DFT results

Task: estimate the r2SCAN meta-GGA result for AlCuLa₂ [Pmm2].
Answer: E_form -0.24 eV atom⁻¹

Task: estimate the r2SCAN meta-GGA result for WNb [Fd3̄m] (under uniaxial strain of -3% in the [001] direction, other dimensions fixed).
Answer: mean NN distance 2.764 Å, smallest first-neighbour distance of tungsten 2.764 Å and longest W–neighbour distance in the first coordination sphere 2.764 Å

Q: What does DFT (PBEsol) give for CdAgLaSb₂ [P3m1] (4 GPa)?
A: The lowest zone-center optical phonon frequency (negative if imaginary) is 47.64 cm-1.

Task: estimate the SCAN+rVV10 result for AlRu₃Ta₄ [P4/mmm].
Answer: cell volume per atom 15.8 A^3/atom

Q: What does optB86b-vdW give for Nb3CoMo4 [P4/mmm]?
A: The calculated band gap is 0.00 eV.

Q: What does PBEsol+D3(BJ) give for CaS₃ (calcium trisulfide) [Aea2]?
A: The E_form is -1.33 eV atom⁻¹.

Q: What does MACE-MPA-0 (machine-learned potential) give for BaLiBSe3 [C2/m] (at 6 GPa) (remark: without LO-TO splitting)?
A: The maximum zone-center phonon frequency (no LO-TO splitting) is 715 cm-1.

Q: What does r2SCAN meta-GGA give for ZnHg₂MgTe₄ [R3m]?
A: The lattice parameter a is 4.552 Å, the lattice parameter c is 44.55 Å, the density is 6.240 g/cm³ and the mean NN distance is 2.756 Å.

Q: What does DFT-LDA give for CuTi₅ [P4/mmm]?
A: The cell volume per atom is 15.1 A^3/atom.

Task: estimate the r2SCAN meta-GGA result for Zr2PdGe [P4/mmm].
Answer: cell volume per atom 18.4 A^3/atom

Task: estimate the PET-MAD-S 1.6 (machine-learned potential) result for ZnCu₂Hf [P4/mmm].
Answer: Voigt–Reuss–Hill shear modulus 43.13 GPa, Young's modulus (Voigt–Reuss–Hill average) 115.6 GPa, C11 173.2 GPa, C12 72.77 GPa, C13 113.7 GPa and C33 142.3 GPa

Q: What does r2SCAN+D3(BJ) give for Ti₂IClBr₄ [Pm]?
A: The density is 4.112 g/cm³, the mean NN distance is 2.523 Å, the lattice parameter a is 6.571 Å, the unit-cell edge length b is 5.988 Å, the lattice parameter c is 6.699 Å and the conventional unit-cell parameter β is 117.7 °.

Task: estimate the DD-r2SCANH result for Mg2BeHgZn2Te6 [C2] (+2.25% shear strain between [100] and [010]).
Answer: calculated band gap 2.33 eV

Task: estimate the DFT (PBEsol) result for Sc₆N₃S₂O [C2/m].
Answer: E_form -2.17 eV atom⁻¹

Task: estimate the r2SCAN+SOC result for Sn₄N₄At₃Br [Fmm2] (remark: doubtful: it includes the strain energy of another functional's geometry).
Answer: E_form 0.05 eV atom⁻¹

Task: estimate the PET-OMat-S (machine-learned potential) result for Ga₂YLaSi₂ [P3̄m1].
Answer: bulk modulus B 69 GPa

Q: What does HSE06 hybrid DFT give for MgSe₂ [R3̄m]?
A: The lowest zone-center optical phonon frequency (negative if imaginary) is 99.38 cm-1.

Q: What does rSCAN give for TiMoSi2 [Pmn21] (remark: doubtful: the average over energy may be far from the value at the Fermi level itself, and can even change the other way)?
A: The N(E) within ~0.2 eV of EF is 0.478 states/eV per atom.

Task: estimate the HSE12s result for RuW₂Ti [Immm].
Answer: cell volume per atom 15.1 A^3/atom

Q: What does DFT-LDA give for Au₂Ta [P6₃/mmc]?
A: The N(E) within ~0.2 eV of EF is 0.645 states/eV per atom.

Q: What does DFT-LDA give for AlGa₂In₂As₂Sb₃ [Cm]?
A: The cell volume per atom is 27.6 A^3/atom.

Q: What does DFT-LDA give for ordered MgS₀.₅Te₀.₅ [R3m]?
A: The calculated band gap is 1.30 eV.

Q: What does DFT (PBEsol) give for NaAlS2 [R3m]?
A: The cell volume per atom is 18.0 A^3/atom.

Task: estimate the OFR2 result for AlPtS2 [R-3m].
Answer: N(E) within ~0.2 eV of EF 0.463 states/eV per atom and Fermi velocity averaged over the Fermi surface 4.197 10⁵ m/s

Task: estimate the r2SCAN+D3(BJ) result for C₂HgN₂ [I4̄2d].
Answer: calculated lowest direct bandgap 5.182 eV

Task: estimate the DFT-LDA result for TlK₂Cl₃ [Immm].
Answer: cell volume per atom 28.9 A^3/atom

Q: What does SCAN+rVV10 give for LiAg₃S₂ [R3̄m]?
A: The average electron effective mass is 0.41 m0.

Task: estimate the rev-vdW-DF2 result for TaO (tantalum monoxide) [R3̄m].
Answer: N(E) within ~0.2 eV of EF 0.420 states/eV per atom and Fermi velocity averaged over the Fermi surface 7.901 10⁵ m/s

Q: What does HSE06 hybrid DFT give for ZrAg₃Y₃Te₈ [R3̄m] (remark: doubtful: it includes the strain energy of another functional's geometry)?
A: The E_form is -1.05 eV atom⁻¹.

Q: What does PET-OMAD-S (machine-learned potential) give for ZrO2 [C2/m]?
A: The cell volume per atom is 14.7 A^3/atom.
When ZrO2 (P21/c) is measured, the volume is 11.70 Å³/atom (diffraction).

Q: What does DFT (PBEsol) give for ordered Sn₀.₁₂₅Si₀.₈₇₅ [Pmm2]?
A: The bulk modulus B is 84 GPa.

Task: estimate the DFT (PBEsol) result for Zn₂Hg₂STe₃ [Pm] (4 GPa) (remark: without LO-TO splitting).
Answer: maximum zone-center phonon frequency (no LO-TO splitting) 273 cm-1